DFT results

Compound, Space group, Case, Functional, Remark, Result, experiment
Hf4ZrNbN6 (hafnium zirconium niobium nitride), "P3m1, #156", -1.5% biaxial strain parallel to (0001), r2SCAN, -, lattice constant a 3.137 Å; lattice constant c 15.88 Å; density 12.05 g/cm³; mean distance to the nearest neighbour 2.225 Å; shortest distance from Nb to its first shell of neighbours 2.254 Å; longest distance from Nb to its first shell of neighbours 2.254 Å, -
ordered AlP0.25As0.75, "Pmm2, #25", +2% biaxial strain parallel to (001), PBEsol, -, lattice constant a 4.060 Å; lattice constant b 8.119 Å; lattice constant c 5.506 Å; density 3.327 g/cm³; mean distance to the nearest neighbour 2.433 Å; shortest distance from As to its first shell of neighbours 2.467 Å, -
PbSrRu2O6 (lead strontium ruthenium oxide), "Fm-3m, #225", -, PBEsol, -, lattice constant a 7.848 Å; density 8.147 g/cm³; mean distance to the nearest neighbour 2.125 Å; shortest distance from Pb to its first shell of neighbours 2.775 Å; longest distance from Pb to its first shell of neighbours 2.775 Å, -
Ru3Ni intermetallic, "Pmmm, #47", +2% biaxial strain parallel to (001), PBEsol, -, lattice constant a 2.694 Å; lattice constant b 3.780 Å; lattice constant c 5.122 Å; density 11.52 g/cm³; mean distance to the nearest neighbour 2.525 Å; shortest distance from Ni to its first shell of neighbours 2.561 Å, -
In2PSb, R3m, +1% biaxial strain in the (0001) plane, PBE, -, lattice constant a 4.494 Å; lattice constant c 21.79 Å; density 4.998 g/cm³; mean distance to the nearest neighbour 2.668 Å; shortest distance from Sb to its first shell of neighbours 2.808 Å; longest distance from Sb to its first shell of neighbours 2.867 Å, -
SrZr3O6 (strontium zirconium oxide), "R32, #155", at a pressure of 5 GPa, PBEsol, -, lattice constant a 5.885 Å; lattice constant c 12.63 Å; density 6.014 g/cm³; mean distance to the nearest neighbour 2.091 Å; shortest distance from O to its first shell of neighbours 2.031 Å; longest distance from O to its first shell of neighbours 2.226 Å, -
Cu3NiAl4 intermetallic, "R3, #146", -, PBEsol, doubtful, lattice constant a 6.681 Å; lattice constant c 8.026 Å; mean distance from the Cu site to its 13 nearest neighbours 2.693 Å, -
La2ZnTi3O10 (lanthanum zinc titanium oxide), "I-4m2, #119", -0.8% biaxial strain parallel to (110), PBE, -, lattice constant a 3.837 Å; lattice constant c 27.18 Å; density 5.367 g/cm³; mean distance to the nearest neighbour 1.985 Å; shortest distance from O to its first shell of neighbours 1.798 Å; longest distance from O to its first shell of neighbours 1.975 Å, -
Si6CGe5, "P3m1, #156", -0.8% biaxial strain parallel to (0001), PBE, -, lattice constant a 3.815 Å; lattice constant c 18.93 Å; density 3.783 g/cm³; mean distance to the nearest neighbour 2.286 Å; shortest distance from Si to its first shell of neighbours 1.909 Å; longest distance from Si to its first shell of neighbours 2.420 Å, -
AgAlO2 (silver aluminum oxide), "Pna2_1, #33", +1.2% biaxial strain parallel to (010), PBEsol, -, lattice constant a 5.415 Å; lattice constant b 6.801 Å; lattice constant c 5.512 Å; density 5.459 g/cm³; mean distance to the nearest neighbour 1.902 Å; shortest distance from Ag to its first shell of neighbours 2.299 Å, "AgAlO2 (Pna21): a = 5.431, b = 6.98, c = 5.375 Å (diffraction, on the paper's own axes)"
Sn4C3Ge, "P3m1, #156", -1.2% biaxial strain parallel to (11-20), rev-vdW-DF2, -, lattice constant a 3.684 Å; lattice constant c 12.62 Å; density 6.462 g/cm³; mean distance to the nearest neighbour 2.245 Å; shortest distance from C to its first shell of neighbours 2.190 Å; longest distance from C to its first shell of neighbours 2.249 Å, -
In2GaAlO6, P-6m2, -0.8% uniaxial strain along [0001], PBE, -, lattice constant a 3.337 Å; lattice constant c 12.03 Å; density 6.046 g/cm³; mean distance to the nearest neighbour 1.980 Å; shortest distance from O to its first shell of neighbours 1.878 Å; longest distance from O to its first shell of neighbours 2.205 Å, -